Compound, Space group, Case, Functional, Remark, Result, experiment
cubic germanium monoselenide, -, pressurized to 1 GPa, r2SCAN, -, a 5.590 angstrom; volumetric mass density 5.763 g/cc; mean nearest-neighbour (NN) spacing 2.795 angstrom; shortest Se–X distance (X in the first shell) 2.795 angstrom; longest center-to-vertex distance in the Se coordination polyhedron 2.795 angstrom; ΔV/V0 -1.526 %, "GeSe (Pnma) at ambient pressure: density 5.6 g/cm³; GeSe (high-temperature cubic B1, Fm-3m) at ambient pressure: a = 5.73 Å"
mercuric sulfide, P6_3/mmc, -, r2SCAN, -, electronic density of states near the Fermi level (within about 0.2 eV) 0.179 states/eV per atom; average electron speed at the Fermi level 4.095 10⁵ m/s; energy per atom referenced to form 1 in space group P63mc 231.5 meV per atom, -
B1 calcium sulphide, -, "+2% strain along [001], no Poisson relaxation", PBE, -, calculated bandgap energy 2.42 eV, unstrained CaS (Fm-3m): band gap 4.41 eV
GaLuO3, R32, -, PBE, -, E_f -2.56 eV atom⁻¹, -
KAgO, F-43m, -, SevenNet-0 (machine-learned potential), without LO-TO splitting, highest-frequency Γ mode without LO–TO splitting 198 cm^-1, -
Co3Cu3Sn2, Pmm2, -1.2% uniaxial deformation along [100], PBE, -, electronic density of states near the Fermi level (within about 0.2 eV) 0.852 states/eV per atom; spin polarization P close to the Fermi level -40.86 %; largest on-site spin moment 1.031 μ_B, -
3R-MoS2, R3m, +1.5% biaxial strain in the (0001) plane, rev-vdW-DF2, -, volume 18.2 Å^3/atom, unstrained MoS2 (R3m): volume 17.68 Å³/atom (diffraction)
Mn6InGaC2, P4/mmm, +3% biaxial strain in the (001) plane, PBE, -, electronic density of states near the Fermi level (within about 0.2 eV) 0.940 states/eV per atom; spin polarization P close to the Fermi level -36.83 %; largest on-site spin moment 2.179 μ_B; mean in-plane normal stress in the tension-positive convention 3.455 GPa, -